When fluorite-type CoSi2 [Fm-3m] (-2% uniaxial strain along [111]) is calculated with CHGNet 0.3.0 (machine-learned potential), the volume is 12.8 Å^3/atom. In the lab, unstrained CoSi2 (Fm-3m) shows a volume of 12.87 Å³/atom (diffraction).
When LaPtNiZn [R3m, No. 160] is calculated with r2SCAN, the electronic DOS in a window of about ±0.2 eV centered on the Fermi energy is 0.452 states/eV per atom and the Fermi-surface average of vF is 4.608 10⁵ m/s.
When CuAu-ordered Ga0.5Al0.5N (under 2.5 GPa pressure) is calculated with LDA, the computed energy band gap is 2.92 eV.
When Hg4Se3S [P-43m] is calculated with TM, the energy of mixing ΔE_mix (reference states: HgSe and HgS, both in space group F-43m) is 2.723 meV atom⁻¹.
When In2Al2N3Sb [Pm, No. 6] is calculated with PET-OMat-S (machine-learned potential), the formation energy per atom is -0.26 eV/atom.
We ran HSE06 on RuCo2NiSi8 [P4/mmm, No. 123] (under biaxial strain of +3% in the (001) plane, other dimensions fixed) and found that its computed energy band gap is 0.00 eV.
When SrCoO6I [P312, No. 149] is calculated with LDA+U, the volume is 12.7 Å^3/atom.
We ran r2SCAN+SOC on Pb3Sn2SeTe4 [I4mm, No. 107] and found that its formation energy per atom is -0.37 eV/atom.
When Rb2ZrBr5I [I4mm, No. 107] is calculated with PBEsol, the computed energy band gap is 2.18 eV.
When boron nitride [P-6m2, No. 187] (under uniaxial strain of +1% in the [0001] direction) is calculated with r2SCAN, the computed energy band gap is 4.94 eV. Experimentally, unstrained BN (P-6m2) has an optical gap of 6.04 eV (deep-UV cryogenic micro-photoluminescence of the exciton).
We ran DD-r2SCANH on Bi2OSe2 [C2/m] (on the lattice of Bi2OS2) and found that its computed energy band gap is 1.31 eV.
When TiNbVW [F-43m, No. 216] is calculated with AM05, the lowest optical phonon frequency at Γ (imaginary shown as negative) is 171.0 1/cm.
We ran PET-OMat-S (machine-learned potential) on Cd3MgS2Se2 [R3m] (remark: without LO-TO splitting) and found that its highest-frequency Γ mode without LO–TO splitting is 344 1/cm.
We ran PBEsol on VMo2CrO6 [R3, No. 146] (under 4 GPa pressure) and found that its electronic DOS in a window of about ±0.2 eV centered on the Fermi energy is 0.441 states/eV per atom.
When ordered MgSe0.5Te0.5 [P3m1, No. 156] is calculated with PBEsol, the formation energy per atom is -1.00 eV/atom.
When Pb3SnSe2Te2 [R3m] is calculated with mBEEF, the computed Eg (direct) is 0.479 eV.
We ran r2SCAN+D3(BJ) on TaF4 [I4/mmm] (-2% biaxial strain in the (001) plane) and found that its electronic DOS in a window of about ±0.2 eV centered on the Fermi energy is 0.490 states/eV per atom, its ΔE vs. the undeformed cell is 12.17 meV atom⁻¹ and its mean biaxial stress (tension positive) is -7.581 GPa.
We ran r2SCAN on Heusler Rh2CuSn [Fm-3m, No. 225] and found that its room-temperature resistivity is 4.7 micro-ohm cm.
We ran PBEsol on In4Al2PSb5 [P3m1, No. 156] and found that its volume is 31.1 Å^3/atom.
We ran PBEsol on RhPtGe [F-43m, No. 216] and found that its volume is 15.7 Å^3/atom.
We ran PBEsol on CaCuZn2Sn [Fmm2, No. 42] and found that its electronic DOS in a window of about ±0.4 eV centered on the Fermi energy is 0.441 states/eV per atom and its max. Γ phonon freq. (computed cell) is 215.1 1/cm.
We ran r2SCAN on Rh3P2 [P-4m2, No. 115] and found that its a is 3.342 Å, its lattice constant c is 6.213 Å, its ρ is 8.871 g/cm^3, its ⟨dNN⟩ is 2.318 Å and its average distance between P and its 7 nearest neighbours is 2.401 Å.
When Sb2SiO5 [Cmc2_1, No. 36] is calculated with MACE-MPA-0+D3(BJ) (machine-learned potential), the formation energy per atom is -2.05 eV/atom.
We ran r2SCAN on orthorhombic copper germanium selenide [Imm2, No. 44] and found that its volume is 21.6 Å^3/atom. In experiments on Cu2GeSe3 (Cc), the volume is 21.48 Å³/atom (293 K, diffraction).
We ran r2SCAN+D3(BJ) on HfSnSe2Te2 [P-3m1, No. 164] (uniaxial [0001] strain of -3.6%, laterally clamped) and found that its ⟨dNN⟩ is 2.794 Å, its minimum first-shell distance around Hf is 2.861 Å and its maximum distance from Hf to its first-shell neighbors is 2.861 Å.
When KNO2 [C2] is calculated with LDA, the volume is 16.4 Å^3/atom. When KNO2 (Cm) is measured, the volume is 18.41 Å³/atom (diffraction).
We ran PBEsol on LaAuSe2 [C2/m, No. 12] ((001)-plane biaxial strain: -3%) and found that its computed Eg (direct) is 1.036 eV.
When ordered LaAlSe0.5S1.5 [Cm, No. 8] is calculated with BEEF-vdW, the formation energy per atom is -1.51 eV/atom.
We ran PBEsol on zinc silicon nitride [R3m, No. 160] and found that its bulk modulus K is 185 GPa.
When Ta3Ga [Pm-3n] is calculated with LDA, the electronic DOS in a window of about ±0.2 eV centered on the Fermi energy is 1.315 states/eV per atom.
When IrRh [P-6m2, No. 187] is calculated with r2SCAN, the lowest optical phonon frequency at Γ (imaginary shown as negative) is 141.8 1/cm, the basal-plane ρe-ph at 300 K is 11.90 micro-ohm cm, the c-axis resistivity due to electron-phonon scattering at 300 K is 8.830 micro-ohm cm, the electron-phonon coupling constant λ is 0.578 and the electron MFP at 300 K is 4.438 nm.
We ran r2SCAN on RbTaF6 [Fm-3m] (remark: without LO-TO splitting) and found that its highest-frequency Γ mode without LO–TO splitting is 693 1/cm.